Relaxed structures from a DFT study of Ca on Si's site in ZrSiO4 (I41/amd)

They can include metastable forms and reference structures, such as a clean host or a free molecule. Learned potentials proposed many of the starting structures, and made any amorphous part.

A periodic cell (CaO64Si15Zr16), relaxed in HSE06 with forces of up to 0.19 eV/Å left:
96
Lattice="6.6226 -6.6226 5.988 6.6226 6.6226 5.988 -6.6226 -6.6226 5.988" pbc="T T T"
O -1.232 -1.639 2.653
O 1.22 -1.535 2.702
Zr 3.679 1.635 3.608
Si -0.03 -1.628 3.736
O 3.427 -0.435 4.113
O 3.297 -2.863 4.151
O 1.736 1.523 4.51
O -0.016 -2.875 4.783
O -0.075 -0.45 4.864
Zr 0.003 -4.973 5.2
Si 3.316 -1.634 5.207
O -4.526 -4.956 5.624
O 4.481 -4.996 5.615
O 4.463 1.624 5.605
O -2.078 -4.974 5.676
O 2.09 -4.974 5.671
O 2.081 -1.605 6.257
O 4.502 -1.625 6.301
Zr 6.595 -1.718 6.642
Si -3.323 -4.975 6.68
Si 3.327 -4.97 6.739
Zr -0.008 -1.673 6.706
Zr 6.606 5.057 6.667
Si 3.349 1.675 6.757
O 6.639 -6.253 6.944
O 6.542 -3.653 6.903
O 0.076 -6.181 7.103
O 0.076 -3.758 7.103
O 6.605 0.439 7.155
O 6.596 2.87 7.155
O -3.405 -6.155 7.811
O 3.363 -6.184 7.806
O -3.42 -3.8 7.818
O 3.36 -3.742 7.79
O 3.266 0.44 7.77
O 3.325 2.879 7.808
Zr -3.328 -8.307 8.219
Zr 3.322 -8.248 8.218
Si 0.2 -4.969 8.163
Zr 3.315 -1.676 8.209
Si 6.584 1.655 8.223
Ca 7.273 -4.869 8.41
O -1.228 -8.178 8.586
O 1.218 -8.227 8.595
O -1.235 -1.746 8.601
O 1.212 -1.708 8.596
O 7.825 -1.824 8.666
O 5.378 -1.657 8.65
O -1.034 -4.966 9.232
O 1.348 -4.967 9.272
O 5.364 1.642 9.298
O 7.795 1.652 9.319
O 5.441 -4.97 9.567
Si -0.008 -8.221 9.659
Zr 3.442 -4.968 9.74
Si -0.009 -1.711 9.671
Si 6.591 -1.694 9.717
Zr 3.271 1.658 9.722
Zr 9.895 1.641 9.774
O 3.297 -9.498 10.135
O 3.315 -2.874 10.147
O 10.001 -2.928 10.126
O 9.901 -0.491 10.128
O 3.28 -0.434 10.13
O 3.315 -7.062 10.155
O -0.03 -9.464 10.661
O -0.022 -0.471 10.682
O -0.005 -7.019 10.754
O -0.007 -2.916 10.759
O 6.589 -2.892 10.827
O 6.623 -0.457 10.771
Si 3.299 -8.286 11.215
Si 3.297 -1.652 11.208
Si 9.932 -1.706 11.203
Zr -0.054 -11.591 11.262
Zr 0.063 -4.963 11.257
Zr 6.345 -4.971 11.397
O 2.034 -4.966 11.675
O 4.392 -4.985 11.789
O 8.536 -4.647 11.849
O 2.089 -8.27 12.291
O 4.501 -8.313 12.308
O 2.095 -1.679 12.295
O 8.713 -1.694 12.271
O 11.133 -1.684 12.283
O 4.509 -1.63 12.288
Zr 6.62 -1.648 12.695
Si 3.163 -4.977 12.811
O 6.555 -6.193 13.204
O 6.471 -3.726 13.226
O 3.195 -6.203 13.851
O 3.21 -3.754 13.853
Zr 3.286 -8.272 14.208
Si 6.561 -4.964 14.274
O 5.335 -4.996 15.315
O 7.822 -4.953 15.275

A periodic cell (CaO64Si15Zr16, charge -1, net moment 1 μB), relaxed in HSE06 with forces of up to 0.11 eV/Å left:
96
Lattice="6.6226 -6.6226 5.988 6.6226 6.6226 5.988 -6.6226 -6.6226 5.988" pbc="T T T"
O 1.165 -1.537 2.64
O -1.215 -1.645 2.673
Si -0.014 -1.663 3.766
Zr 3.294 1.685 3.875
O 3.258 -2.851 4.147
O 3.32 -0.441 4.172
O 0.011 -2.89 4.804
O 0.039 -0.441 4.813
Si 3.306 -1.654 5.245
Zr 0.001 -4.988 5.266
O -4.532 -4.961 5.642
O 4.489 -4.899 5.594
O -2.103 -5.008 5.702
O 2.085 -4.975 5.693
O 4.582 1.651 5.718
O 2.139 1.596 5.851
O 2.1 -1.651 6.325
O 4.528 -1.68 6.304
O 6.447 -6.546 6.422
Si 3.336 -4.965 6.738
Zr 6.623 -1.827 6.713
Zr 0.007 -1.651 6.729
Si -3.342 -4.951 6.752
Si 3.39 1.629 6.826
Zr 6.59 4.713 6.759
O 6.63 -3.788 6.915
O 0.001 -3.755 7.142
O 0.002 -6.175 7.152
O 6.631 0.33 7.186
O 6.635 2.741 7.214
O -3.522 -6.159 7.834
O 3.404 -6.21 7.776
O 3.346 -3.763 7.822
O -3.297 -3.728 7.802
O 3.408 0.408 7.889
O 3.397 2.86 7.883
Zr -3.32 -8.265 8.24
Zr 3.292 -8.283 8.239
Ca 6.913 -5.534 8.186
Si 0.016 -4.958 8.24
Zr 3.334 -1.692 8.245
Si 6.622 1.509 8.274
O -1.24 -8.208 8.619
O 1.211 -8.227 8.609
O 1.231 -1.756 8.619
O -1.214 -1.73 8.609
O 5.408 -1.718 8.655
O 7.854 -1.729 8.691
O -1.203 -4.971 9.306
O 1.231 -4.97 9.306
O 7.834 1.593 9.35
O 5.414 1.6 9.356
O 5.363 -5.012 9.545
Si -0.009 -8.206 9.668
O 8.002 -4.693 9.677
Si 0.005 -1.715 9.665
Si 6.616 -1.684 9.73
Zr 3.436 -4.972 9.788
Zr 3.312 1.637 9.767
Zr 9.921 1.656 9.751
O 3.287 -7.081 10.146
O 3.317 -9.502 10.169
O 3.313 -2.877 10.172
O 10.011 -2.85 10.161
O 3.271 -0.458 10.172
O 9.969 -0.434 10.185
O 0.055 -0.306 10.461
O -0.01 -9.44 10.682
O 0.003 -7.042 10.779
O -0.016 -2.854 10.819
O 6.62 -0.44 10.79
O 6.54 -2.82 10.877
Zr -0.024 -11.472 11.114
Si 3.309 -8.28 11.234
Zr 0.031 -5.048 11.209
Zr 6.633 -4.913 11.244
Si 3.274 -1.669 11.244
Si 9.947 -1.66 11.243
O 2.071 -4.985 11.683
O 4.511 -4.947 11.781
O 2.1 -8.288 12.311
O 4.539 -8.254 12.287
O 11.138 -1.77 12.332
O 2.05 -1.721 12.305
O 8.715 -1.662 12.296
O 4.476 -1.611 12.336
Zr 6.606 -1.637 12.699
Si 3.265 -4.968 12.78
O 6.626 -3.712 13.145
O 6.619 -6.202 13.179
O 3.27 -6.189 13.849
O 3.216 -3.736 13.84
Zr 3.303 -8.297 14.23
Si 6.626 -4.944 14.193
O 5.379 -4.88 15.231
O 7.864 -4.89 15.24

A periodic cell (CaO64Si15Zr16, charge -2), relaxed in HSE06 with forces of up to 0.12 eV/Å left:
96
Lattice="6.6226 -6.6226 5.988 6.6226 6.6226 5.988 -6.6226 -6.6226 5.988" pbc="T T T"
O -1.199 -1.609 2.652
O 1.247 -1.608 2.713
Si -0.001 -1.651 3.741
O 1.441 1.23 3.78
Zr 3.336 1.602 3.907
O 3.432 -0.497 4.146
O 3.328 -2.909 4.194
O -0.004 -2.905 4.786
O -0.116 -0.523 4.902
Zr 0 -4.975 5.237
Si 3.303 -1.671 5.236
O 4.451 -5.09 5.57
O 2.069 -4.977 5.686
O -4.544 -4.919 5.679
O -2.106 -4.937 5.69
O 4.586 1.636 5.722
O 2.149 1.769 5.88
O 2.065 -1.647 6.278
O 4.477 -1.54 6.327
Zr 6.575 -1.639 6.566
Si 3.323 -4.975 6.731
O 6.202 -3.534 6.693
Zr -0.018 -1.686 6.728
Zr 6.633 5.129 6.693
Si -3.329 -4.996 6.754
Si 3.402 1.685 6.838
O 6.666 -6.185 6.923
O -0.008 -6.181 7.125
O 0 -3.765 7.138
O 6.641 0.455 7.166
O 6.639 2.9 7.175
O -3.293 -6.236 7.779
O 3.366 -6.172 7.819
O 3.367 -3.726 7.759
O -3.509 -3.816 7.867
O 3.361 0.453 7.888
O 3.448 2.904 7.896
Zr -3.304 -8.283 8.229
Zr 3.349 -8.246 8.23
Si 0.029 -4.977 8.231
Ca 7.112 -4.489 8.229
Zr 3.312 -1.655 8.231
Si 6.62 1.678 8.229
O -1.196 -8.236 8.572
O 1.255 -8.147 8.564
O 7.781 -1.862 8.593
O -1.242 -1.725 8.626
O 1.21 -1.7 8.612
O 5.361 -1.643 8.68
O -1.194 -4.957 9.294
O 1.251 -4.958 9.285
O 5.415 1.641 9.334
O 7.832 1.65 9.322
O 5.413 -4.93 9.536
Si 0.036 -8.195 9.622
Si -0.008 -1.693 9.683
Si 6.6 -1.681 9.706
Zr 9.91 1.631 9.733
Zr 3.482 -4.962 9.766
Zr 3.304 1.67 9.766
O 3.296 -2.862 10.136
O 9.867 -0.484 10.111
O 3.304 -9.48 10.151
O 3.339 -7.063 10.17
O 9.952 -2.891 10.157
O 3.283 -0.427 10.184
O 0.121 -9.449 10.579
O -0.013 -7.012 10.74
O -0.019 -0.443 10.676
O 0.01 -2.875 10.784
O 6.676 -2.894 10.782
O 6.66 -0.457 10.769
Zr -0.066 -11.57 11.187
Si 3.302 -8.28 11.231
Zr 0.055 -4.919 11.223
Si 3.308 -1.665 11.224
Si 9.938 -1.672 11.217
Zr 6.65 -5.039 11.259
O 2.1 -4.963 11.663
O 4.532 -4.991 11.772
O 4.489 -8.351 12.337
O 2.083 -8.268 12.292
O 2.111 -1.679 12.312
O 4.546 -1.691 12.265
O 8.738 -1.67 12.296
O 11.156 -1.635 12.279
Zr 6.643 -1.67 12.683
Si 3.281 -4.982 12.764
O 6.628 -6.213 13.18
O 6.63 -3.731 13.169
O 3.249 -6.216 13.822
O 3.273 -3.764 13.836
Zr 3.284 -8.312 14.218
Si 6.633 -4.964 14.218
O 5.383 -4.968 15.255
O 7.865 -4.969 15.268

A periodic cell (CaO64Si15Zr16, charge -1, net moment 1 μB), relaxed in HSE06 with forces of up to 0.13 eV/Å left:
96
Lattice="6.6226 -6.6226 5.988 6.6226 6.6226 5.988 -6.6226 -6.6226 5.988" pbc="T T T"
O -1.205 -1.606 2.664
O 1.238 -1.603 2.697
Si 0.003 -1.643 3.739
O 1.387 1.378 3.684
Zr 3.305 1.615 3.871
O 3.356 -2.894 4.199
O 3.387 -0.478 4.163
O 0.003 -2.887 4.798
O -0.066 -0.503 4.883
Zr 0.006 -4.964 5.258
Si 3.329 -1.663 5.251
O 4.49 -5.067 5.584
O -4.527 -4.979 5.643
O 2.09 -4.975 5.692
O -2.098 -4.943 5.697
O 4.589 1.643 5.715
O 2.147 1.69 5.847
O 2.098 -1.663 6.305
O 4.52 -1.538 6.335
O 6.389 -3.414 6.43
Si -3.334 -4.996 6.75
Si 3.343 -4.985 6.734
Zr -0.008 -1.689 6.706
Zr 6.602 -1.426 6.742
Zr 6.632 5.116 6.71
Si 3.398 1.665 6.823
O 6.639 -6.162 6.916
O 0.002 -6.196 7.141
O 0.007 -3.775 7.144
O 6.642 0.547 7.214
O 6.637 2.96 7.18
O -3.29 -6.223 7.795
O 3.351 -6.185 7.819
O -3.501 -3.787 7.83
O 3.416 -3.737 7.765
O 3.403 0.439 7.883
O 3.414 2.889 7.882
Zr -3.314 -8.277 8.239
Zr 3.347 -8.256 8.239
Si 0.023 -4.99 8.236
Ca 6.919 -4.414 8.178
Zr 3.306 -1.665 8.234
Si 6.629 1.783 8.269
O -1.205 -8.246 8.616
O 1.239 -8.193 8.608
O 7.797 -1.791 8.621
O -1.229 -1.742 8.614
O 1.219 -1.726 8.605
O 5.416 -1.68 8.655
O -1.194 -4.972 9.303
O 1.238 -4.972 9.3
O 7.84 1.702 9.345
O 5.421 1.696 9.351
O 5.373 -4.945 9.535
Si 0.021 -8.237 9.664
Si 0 -1.741 9.664
Si 6.617 -1.666 9.747
Zr 9.925 1.639 9.745
Zr 3.44 -4.976 9.783
Zr 3.322 1.659 9.762
O 3.298 -2.868 10.142
O 9.886 -0.476 10.128
O 3.286 -9.49 10.165
O 3.317 -7.072 10.168
O 9.954 -2.885 10.159
O 3.324 -0.446 10.168
O 0.138 -9.62 10.496
O -0.002 -0.504 10.674
O -0.01 -7.085 10.806
O 0.01 -2.903 10.777
O 6.665 -2.884 10.801
O 6.644 -0.436 10.784
Zr -0.018 -11.715 11.113
Si 3.286 -8.281 11.238
Zr 6.641 -5.03 11.235
Zr 0.037 -4.904 11.208
Si 3.318 -1.669 11.23
Si 9.938 -1.67 11.228
O 2.079 -4.967 11.679
O 4.519 -4.997 11.775
O 4.486 -8.334 12.33
O 2.061 -8.234 12.3
O 2.108 -1.664 12.306
O 4.545 -1.693 12.288
O 8.731 -1.673 12.307
O 11.159 -1.643 12.287
Zr 6.637 -1.674 12.707
Si 3.272 -4.981 12.775
O 6.627 -6.233 13.142
O 6.634 -3.751 13.168
O 3.229 -6.211 13.835
O 3.275 -3.76 13.845
Zr 3.31 -8.307 14.225
Si 6.635 -5.003 14.189
O 7.871 -5.056 15.237
O 5.392 -5.042 15.233

A periodic cell (CaO64Si15Zr16, charge +4), relaxed in DD-RSH-CAM with forces of up to 0.15 eV/Å left:
96
Lattice="6.6226 -6.6226 5.988 6.6226 6.6226 5.988 -6.6226 -6.6226 5.988" pbc="T T T"
O -1.203 -1.622 2.584
O 1.176 -1.544 2.616
Zr 3.744 1.495 3.614
Si -0.03 -1.611 3.709
O 3.274 -2.91 4.127
O 3.441 -0.511 4.104
O 1.797 1.427 4.579
O -0.008 -2.844 4.76
O -0.111 -0.425 4.814
Zr 0.001 -4.942 5.197
Si 3.311 -1.701 5.2
O 4.508 -5.064 5.577
O -2.138 -4.959 5.634
O 2.1 -5 5.623
O 4.5 1.596 5.6
O -4.62 -5.044 5.685
O 1.97 1.96 5.874
O 4.51 -1.695 6.285
O 2.086 -1.622 6.259
Si -3.354 -5.025 6.674
Si 3.328 -5.001 6.682
Zr -0.001 -1.678 6.699
Zr 6.552 -1.519 6.681
Zr 6.604 4.789 6.722
Si 3.4 1.657 6.766
O 0.057 -6.171 7.114
O 6.357 -4.158 7.124
O 0.078 -3.745 7.096
O 6.609 0.457 7.116
O 6.618 2.821 7.129
O -3.295 -6.207 7.793
O 3.353 -6.191 7.783
O -3.433 -3.848 7.817
O 3.325 -3.783 7.751
O 3.302 0.429 7.776
O 3.372 2.854 7.815
O 6.097 -5.281 7.974
Si 0.18 -4.955 8.141
Zr -3.307 -8.358 8.193
Zr 3.298 -8.285 8.207
Zr 3.27 -1.681 8.207
Si 6.603 1.632 8.233
O -1.202 -8.281 8.621
O 1.201 -8.296 8.637
O 7.752 -1.698 8.606
O 1.191 -1.618 8.649
O 5.376 -1.607 8.6
O -1.207 -1.658 8.665
Ca 7.739 -3.906 8.805
O 5.557 -4.862 9.18
O 1.321 -4.974 9.263
O -0.996 -4.925 9.252
O 5.395 1.639 9.287
O 7.812 1.622 9.285
Zr 3.314 -4.984 9.636
Si -0.006 -8.28 9.708
Si 0.002 -1.63 9.748
Si 6.532 -1.59 9.719
Zr 3.311 1.637 9.72
Zr 9.89 1.611 9.727
O 3.284 -9.509 10.137
O 3.322 -7.082 10.131
O 9.88 -2.958 10.077
O 3.314 -2.887 10.104
O 3.288 -0.46 10.133
O 9.903 -0.524 10.097
O 6.638 -2.913 10.674
O -0.023 -9.465 10.835
O -0.018 -7.045 10.768
O 0.017 -2.886 10.784
O 6.577 -0.435 10.809
O -0.014 -0.454 10.902
Zr -0.061 -11.562 11.059
Si 3.284 -8.298 11.21
Zr 0.102 -4.966 11.196
Si 3.297 -1.683 11.197
Si 9.91 -1.742 11.179
Zr 6.442 -5.013 11.405
O 2.077 -4.988 11.625
O 4.45 -4.971 11.575
O 11.138 -1.738 12.243
O 2.07 -8.301 12.296
O 4.495 -8.316 12.307
O 2.087 -1.696 12.285
O 4.515 -1.694 12.271
O 8.711 -1.702 12.274
Si 3.267 -4.981 12.7
Zr 6.62 -1.629 12.718
O 6.494 -3.749 13.141
O 6.577 -6.173 13.152
O 3.307 -6.19 13.764
O 3.284 -3.791 13.774
Zr 3.374 -8.226 14.186
Si 6.59 -4.948 14.209
O 5.387 -4.977 15.27
O 7.808 -4.931 15.257

A periodic cell (CaO64Si15Zr16, charge +3, net moment 1 μB), relaxed in DD-RSH-CAM with forces of up to 0.13 eV/Å left:
96
Lattice="6.6226 -6.6226 5.988 6.6226 6.6226 5.988 -6.6226 -6.6226 5.988" pbc="T T T"
O -1.208 -1.684 2.617
O 1.173 -1.547 2.622
Zr 3.708 1.539 3.609
Si -0.023 -1.633 3.728
O 3.276 -2.892 4.118
O 3.411 -0.491 4.098
O 1.767 1.456 4.564
O 0.011 -2.869 4.769
O -0.096 -0.453 4.849
Zr 0.016 -4.947 5.184
Si 3.297 -1.683 5.193
O 2.122 -4.982 5.634
O 4.537 -5.037 5.631
O -2.114 -4.948 5.643
O 4.483 1.597 5.599
O -4.575 -5.062 5.66
O 4.492 -1.677 6.267
O 2.08 -1.628 6.267
Zr 6.574 -1.678 6.588
Si -3.337 -5.013 6.673
Si 3.342 -4.993 6.709
Zr 0.001 -1.671 6.734
Zr 6.602 4.789 6.718
O 6.595 -3.689 6.837
Si 3.387 1.658 6.764
O 0.056 -6.148 7.081
O 0.078 -3.733 7.105
O 6.616 0.427 7.114
O 6.614 2.809 7.139
O -3.312 -6.193 7.791
O 3.326 -6.192 7.797
O -3.461 -3.841 7.817
O 3.346 -3.789 7.792
O 3.288 0.431 7.772
O 3.366 2.855 7.81
Si 0.154 -4.95 8.137
Zr -3.314 -8.343 8.185
Zr 3.306 -8.283 8.199
Zr 3.295 -1.681 8.204
Si 6.609 1.59 8.224
O 6.043 -5.75 8.319
O -1.215 -8.165 8.539
O 1.207 -8.199 8.558
O 7.797 -1.758 8.631
O 5.376 -1.651 8.604
Ca 7.576 -4.024 8.652
O -1.205 -1.637 8.678
O 1.196 -1.612 8.671
O -1.029 -4.927 9.236
O 5.511 -5.128 9.316
O 1.29 -4.98 9.265
O 5.402 1.615 9.289
O 7.818 1.609 9.29
Si -0.012 -8.175 9.604
Zr 3.255 -4.993 9.68
Si 6.554 -1.634 9.692
Zr 3.308 1.633 9.721
Zr 9.913 1.619 9.742
Si 0.001 -1.6 9.774
O 3.285 -9.506 10.131
O 3.337 -7.082 10.132
O 9.95 -2.952 10.089
O 3.302 -2.899 10.116
O 3.296 -0.467 10.124
O 9.915 -0.512 10.109
O -0.038 -9.407 10.612
O 6.597 -2.969 10.643
O -0.016 -7.006 10.72
O 0.005 -2.881 10.795
O 6.599 -0.473 10.787
O -0.01 -0.446 10.944
Zr -0.033 -11.407 11.141
Si 3.309 -8.298 11.208
Zr 0.069 -4.981 11.228
Si 3.292 -1.685 11.191
Si 9.93 -1.736 11.178
Zr 6.44 -5.012 11.451
O 2.068 -4.987 11.633
O 4.439 -4.974 11.61
O 8.584 -4.649 11.854
O 8.714 -1.721 12.243
O 2.099 -8.27 12.277
O 4.511 -8.329 12.313
O 2.09 -1.695 12.289
O 4.512 -1.692 12.251
O 11.136 -1.72 12.269
Si 3.253 -4.982 12.721
Zr 6.62 -1.617 12.671
O 6.581 -6.155 13.194
O 6.496 -3.729 13.169
O 3.301 -6.189 13.783
O 3.273 -3.783 13.783
Zr 3.345 -8.238 14.194
Si 6.589 -4.925 14.253
O 5.379 -4.951 15.298
O 7.826 -4.908 15.271

A periodic cell (CaO64Si15Zr16, charge +2), relaxed in DD-RSH-CAM with forces of up to 0.23 eV/Å left:
96
Lattice="6.6226 -6.6226 5.988 6.6226 6.6226 5.988 -6.6226 -6.6226 5.988" pbc="T T T"
O -1.191 -1.613 2.612
O 1.19 -1.627 2.629
Si -0.008 -1.639 3.729
O 1.424 1.38 3.652
Zr 3.4 1.536 3.912
O 3.291 -2.933 4.16
O 3.375 -0.533 4.18
O -0.008 -2.877 4.776
O -0.068 -0.477 4.841
Zr 0.007 -4.964 5.247
Si 3.286 -1.73 5.24
O 4.445 -5.133 5.526
O -2.194 -4.999 5.617
O 2.062 -5.002 5.642
O 4.623 1.615 5.719
O 2.205 1.653 5.826
O -4.756 -4.982 5.995
O 2.078 -1.684 6.314
O 4.494 -1.665 6.314
Si 3.296 -5.015 6.689
Zr -0.01 -1.656 6.721
Zr 6.519 -1.474 6.683
Si -3.311 -5.049 6.768
Si 3.434 1.641 6.819
Zr 6.622 4.789 6.751
O 5.984 -3.952 6.977
O -0.018 -6.178 7.141
O -0.03 -3.756 7.142
O 6.657 0.466 7.135
O 6.651 2.834 7.149
O 3.276 -3.782 7.742
O -3.238 -6.248 7.83
O 3.308 -6.196 7.803
O 5.808 -5.093 7.846
O -3.291 -3.809 7.838
O 3.407 0.427 7.876
O 3.443 2.857 7.872
Ca 7.761 -3.938 8.116
Zr -3.29 -8.316 8.221
Zr 3.3 -8.284 8.236
Si 0.003 -4.969 8.211
Zr 3.277 -1.689 8.242
Si 6.645 1.643 8.243
O -1.198 -8.31 8.632
O 7.777 -1.727 8.597
O 5.393 -1.602 8.629
O 1.212 -8.284 8.652
O -1.195 -1.606 8.692
O 1.204 -1.612 8.683
O 5.414 -4.746 9.111
O -1.157 -4.971 9.33
O 1.229 -4.963 9.274
O 5.444 1.639 9.31
O 7.852 1.629 9.287
Si -0.002 -8.277 9.707
Zr 3.297 -4.981 9.681
Si 6.583 -1.637 9.723
Zr 3.363 1.637 9.709
Zr 9.91 1.615 9.676
Si 0.014 -1.607 9.771
O 3.294 -2.866 10.112
O 9.921 -2.903 10.144
O 9.894 -0.495 10.103
O 3.281 -9.529 10.173
O 3.296 -7.105 10.152
O 3.261 -0.439 10.188
O 6.661 -2.892 10.729
O -0.03 -9.458 10.826
O -0.01 -7.053 10.78
O 0.019 -2.859 10.804
O 6.621 -0.447 10.798
O -0.003 -0.43 10.922
Zr -0.101 -11.543 11.04
Si 3.274 -8.315 11.239
Zr 0.069 -4.953 11.161
Zr 6.794 -5.018 11.205
Si 3.298 -1.678 11.222
Si 9.927 -1.69 11.214
O 4.571 -4.977 11.531
O 2.137 -4.976 11.615
O 2.052 -8.356 12.316
O 4.49 -8.307 12.322
O 2.091 -1.695 12.308
O 4.525 -1.697 12.275
O 8.735 -1.674 12.309
O 11.157 -1.675 12.276
Si 3.391 -4.977 12.651
Zr 6.627 -1.673 12.703
O 6.681 -6.189 13.127
O 6.688 -3.751 13.108
O 3.356 -6.193 13.738
O 3.355 -3.787 13.752
Zr 3.392 -8.247 14.223
Si 6.682 -4.96 14.16
O 5.446 -4.964 15.219
O 7.852 -4.95 15.298

A periodic cell (CaO64Si15Zr16, charge +1, net moment 1 μB), relaxed in DD-RSH-CAM with forces of up to 0.15 eV/Å left:
96
Lattice="6.6226 -6.6226 5.988 6.6226 6.6226 5.988 -6.6226 -6.6226 5.988" pbc="T T T"
O -1.197 -1.666 2.641
O 1.182 -1.618 2.638
Si -0.008 -1.665 3.746
O 1.42 1.319 3.722
Zr 3.379 1.554 3.919
O 3.29 -2.915 4.149
O 3.357 -0.523 4.163
O 0.006 -2.904 4.784
O -0.069 -0.513 4.876
Zr 0.015 -4.963 5.233
Si 3.264 -1.713 5.231
O 4.483 -5.086 5.582
O -2.168 -4.965 5.64
O 2.088 -4.971 5.654
O 4.606 1.625 5.726
O -4.692 -4.999 5.893
O 2.196 1.675 5.868
O 2.066 -1.693 6.321
O 4.46 -1.615 6.293
Zr 6.528 -1.608 6.542
Si 3.319 -4.997 6.711
O 6.27 -3.59 6.707
Si -3.319 -5.026 6.762
Zr -0.014 -1.658 6.759
Si 3.433 1.648 6.844
Zr 6.617 4.799 6.75
O -0.02 -6.146 7.109
O 6.65 0.44 7.13
O -0.026 -3.738 7.153
O 6.646 2.832 7.163
O -3.27 -6.233 7.815
O 3.266 -6.192 7.804
O -3.379 -3.802 7.846
O 3.348 -3.786 7.788
O 3.403 0.434 7.895
O 3.454 2.866 7.889
Zr -3.303 -8.298 8.206
Zr 3.31 -8.275 8.222
O 5.855 -5.666 8.16
Si -0.012 -4.957 8.208
Ca 7.607 -4.037 8.182
Zr 3.303 -1.677 8.245
Si 6.644 1.605 8.235
O -1.209 -8.199 8.539
O 1.222 -8.154 8.541
O 7.803 -1.773 8.603
O 5.379 -1.641 8.633
O -1.202 -1.591 8.705
O 1.2 -1.599 8.702
O 5.432 -5.161 9.263
O -1.183 -4.958 9.314
O 1.209 -4.955 9.276
O 5.448 1.619 9.32
O 7.854 1.615 9.293
Si 0.007 -8.155 9.579
Zr 3.245 -4.992 9.71
Si 6.588 -1.661 9.688
Zr 3.346 1.638 9.741
Zr 9.927 1.624 9.697
Si 0.005 -1.571 9.796
O 3.308 -7.096 10.146
O 3.288 -2.882 10.123
O 9.956 -2.898 10.149
O 9.902 -0.484 10.115
O 3.277 -9.513 10.165
O 3.267 -0.447 10.186
O 0.033 -9.393 10.557
O -0.015 -7.003 10.715
O 6.631 -2.944 10.677
O 0.005 -2.846 10.817
O 6.641 -0.477 10.779
O -0.007 -0.415 10.96
Zr -0.08 -11.386 11.097
Si 3.294 -8.303 11.231
Zr 0.046 -4.949 11.197
Si 3.29 -1.684 11.216
Si 9.942 -1.685 11.209
Zr 6.784 -5.046 11.257
O 2.123 -4.976 11.626
O 4.547 -4.977 11.567
O 2.076 -8.303 12.289
O 4.498 -8.321 12.326
O 2.09 -1.698 12.31
O 4.52 -1.702 12.252
O 8.734 -1.699 12.272
O 11.151 -1.663 12.297
Si 3.37 -4.976 12.676
Zr 6.624 -1.65 12.652
O 6.669 -3.73 13.119
O 6.664 -6.17 13.155
O 3.344 -6.188 13.758
O 3.335 -3.779 13.765
Zr 3.353 -8.257 14.218
Si 6.671 -4.933 14.19
O 5.431 -4.935 15.233
O 7.866 -4.933 15.286

A periodic cell (CaO64Si15Zr16), relaxed in DD-RSH-CAM with forces of up to 0.13 eV/Å left:
96
Lattice="6.6226 -6.6226 5.988 6.6226 6.6226 5.988 -6.6226 -6.6226 5.988" pbc="T T T"
O -1.225 -1.635 2.656
O 1.212 -1.536 2.702
Zr 3.682 1.638 3.615
Si -0.029 -1.628 3.736
O 3.423 -0.441 4.114
O 3.297 -2.853 4.15
O 1.74 1.536 4.521
O -0.016 -2.867 4.783
O -0.068 -0.457 4.862
Zr 0.006 -4.972 5.197
Si 3.318 -1.633 5.206
O -4.508 -4.962 5.62
O 4.476 -4.988 5.62
O 4.449 1.629 5.607
O -2.084 -4.971 5.674
O 2.1 -4.974 5.67
O 2.092 -1.607 6.257
O 4.498 -1.63 6.298
Zr 6.597 -1.722 6.632
Si -3.32 -4.974 6.683
Si 3.328 -4.969 6.739
Zr -0.005 -1.673 6.706
Zr 6.605 5.056 6.655
Si 3.343 1.676 6.76
O 6.642 -6.259 6.922
O 6.577 -3.654 6.887
O 0.073 -6.172 7.102
O 0.074 -3.766 7.102
O 6.601 0.447 7.155
O 6.594 2.859 7.155
O 3.358 -6.177 7.805
O -3.395 -6.147 7.812
O -3.412 -3.806 7.818
O 3.355 -3.75 7.792
O 3.272 0.447 7.77
O 3.324 2.874 7.808
Zr -3.329 -8.312 8.221
Zr 3.324 -8.247 8.215
Si 0.189 -4.969 8.164
Zr 3.318 -1.679 8.207
Si 6.584 1.653 8.225
Ca 7.231 -4.892 8.411
O -1.22 -8.176 8.583
O 1.211 -8.221 8.592
O -1.226 -1.75 8.596
O 1.205 -1.712 8.592
O 7.822 -1.811 8.67
O 5.386 -1.668 8.652
O -1.036 -4.967 9.231
O 1.334 -4.968 9.268
O 5.371 1.643 9.299
O 7.788 1.651 9.32
O 5.425 -4.969 9.589
Si -0.008 -8.215 9.656
Zr 3.429 -4.968 9.745
Si -0.008 -1.717 9.664
Si 6.593 -1.694 9.718
Zr 3.273 1.658 9.716
Zr 9.902 1.643 9.777
O 3.297 -9.489 10.137
O 3.31 -2.867 10.149
O 10.002 -2.919 10.125
O 9.906 -0.495 10.13
O 3.286 -0.444 10.13
O 3.312 -7.069 10.155
O -0.03 -9.447 10.658
O -0.022 -0.489 10.676
O -0.005 -7.021 10.751
O -0.006 -2.915 10.753
O 6.591 -2.885 10.827
O 6.619 -0.464 10.772
Si 3.3 -8.283 11.215
Si 3.298 -1.653 11.209
Si 9.933 -1.704 11.202
Zr -0.053 -11.592 11.258
Zr 0.068 -4.963 11.261
Zr 6.337 -4.968 11.407
O 2.034 -4.968 11.682
O 4.384 -4.983 11.797
O 8.536 -4.671 11.852
O 2.098 -8.267 12.292
O 4.495 -8.309 12.306
O 2.103 -1.675 12.294
O 8.721 -1.695 12.268
O 11.127 -1.684 12.281
O 4.503 -1.634 12.288
Zr 6.622 -1.647 12.695
Si 3.162 -4.975 12.813
O 6.549 -6.182 13.205
O 6.475 -3.736 13.227
O 3.196 -6.191 13.855
O 3.207 -3.762 13.856
Zr 3.287 -8.264 14.213
Si 6.562 -4.964 14.278
O 5.345 -4.992 15.319
O 7.815 -4.955 15.281
